Calculated properties

Q: What does DFT (LDA) give for Yb₂Ni₁₂P₇ in P-6?
A: The unit-cell parameter a is 8.860 angstrom and the length of lattice vector c is 3.567 angstrom.
In experiments on it, a = 9.051, c = 3.658 Å (diffraction).

Task: estimate the rev-vdW-DF2 result for FeB-type TiSi in Pnma.
Answer: unit-cell parameter a 6.511 angstrom, length of lattice vector b 3.636 angstrom and length of lattice vector c 4.990 angstrom
Experimentally, it has a = 6.55, b = 3.64, c = 4.99 Å (published cell of synthetic TiSi, on the paper's own axes).

Task: estimate the rVV10 result for BaZnOS in Cmcm.
Answer: theoretical lowest direct bandgap 2.12 eV

Task: estimate the AM05 result for cubic AlP.
Answer: E_form -0.53 eV atom⁻¹
In the lab, it shows a formation enthalpy of -164.4 kJ/mol (cubic, 298 K).

Q: What does revTPSS give for bixbyite In₂O₃ in Ia-3?
A: The E_form is -1.63 eV atom⁻¹.
Measurements on it find a formation enthalpy of -221.3 kcal/mol (298 K).

Task: estimate the HSE06+D3 result for Aurivillius-phase SrBi₂Nb₂O₉ in Cmc2₁.
Answer: theoretical lowest direct bandgap 3.64 eV
Experiment gives it a band gap of 3.43 eV (powder, UV-visible absorption edge).

Task: estimate the optB88-vdW result for monoclinic Fe₄Al₁₃.
Answer: unit-cell parameter a 15.393 angstrom, length of lattice vector b 8.032 angstrom, length of lattice vector c 12.431 angstrom and lattice parameter β 107.71 degrees
In experiments on it, a = 15.495, b = 8.084, c = 12.491 Å (monoclinic, powder XRD, on the paper's own axes).

Q: What does HSEsol give for K₂Mg(CO₃)₂ in R-3m?
A: The elastic stiffness coefficient c33 is 61.3 GPa, the elastic stiffness coefficient c44 is 11.7 GPa and the elastic stiffness coefficient c66 is 61.6 GPa.

Task: estimate the BLYP result for C14 HfMn2 in P63/mmc.
Answer: E_form -0.23 eV atom⁻¹
Measurements on it find a formation enthalpy of -60.9 kJ/mol (powder, high-temperature direct synthesis calorimetry).

Task: estimate the r²SCAN+D4 result for sapphire (Al₂O₃).
Answer: theoretical VBM–CBM gap 7.23 eV
As measured, Al2O3 (R-3c) has a band gap of 8.8 eV (α, direct).

Q: What does optB88-vdW give for Ga₄SnSe₇ in Pc?
A: The unit-cell parameter a is 7.687 angstrom, the length of lattice vector b is 6.757 angstrom, the length of lattice vector c is 13.204 angstrom and the lattice parameter β is 106.95 degrees.
As measured, it has a = 7.577, b = 6.666, c = 13.023 Å (293 K, X-ray diffraction, on the paper's own axes).

Task: estimate the DFT (r2SCAN) result for B20 CoSi in P2₁3.
Answer: elastic stiffness coefficient c33 418 GPa, elastic stiffness coefficient c44 135 GPa and elastic stiffness coefficient c66 135 GPa
In the lab, it shows a C44 of 118.5 GPa (single crystal, 6.5 K, sound velocities).